Calculated properties

| compound | symmetry | system | functional | remark | result | observed |
|---|---|---|---|---|---|---|
| ScGeSbTe4 | Cmme | +1.6% biaxial strain in the (001) plane | r2SCAN meta-GGA | - | volume per atom 31.1 Å3/atom | - |
| magnesium acetylide | I4/mmm | - | DFT (PBEsol) | - | low-frequency dielectric constant 18.9 | - |
| cesium strontium fluoride | Pm-3m | - | DFT (PBEsol) | - | shear modulus (VRH average) 22.23 GPa; VRH-averaged elastic modulus E 57.20 GPa; single-crystal elastic constant C11 97.86 GPa; single-crystal elastic constant C12 18.11 GPa; single-crystal elastic constant C44 14.71 GPa | - |
| RhMnS4 | P21/c | - | PW91 | doubtful | average DOS within approximately ±0.4 eV of the Fermi level 0.169 states/eV per atom | - |
| ZrNbN2 | P4/mmm | - | DFT (PBEsol) | - | average DOS within approximately ±0.2 eV of the Fermi level 0.442 states/eV per atom | - |
| SrPt2As2 | P4/nmm | +3% biaxial strain in the (001) plane | DFT (PBEsol) | - | average DOS within approximately ±0.2 eV of the Fermi level 0.583 states/eV per atom; ΔE vs. the undeformed cell 11.45 meV atom⁻¹; average in-plane normal stress (+ tensile, − compressive) 2.705 GPa | - |
| LiPdAl2 | Fm-3m | - | DFT (PBEsol) | - | volume per atom 13.8 Å3/atom | volume = 13.81 Å³/atom (diffraction) |
| Al2AsBi | P-4m2 | - | r2SCAN meta-GGA | - | softest optical mode frequency at q = 0 (negative if unstable) 69.56 cm⁻¹ | - |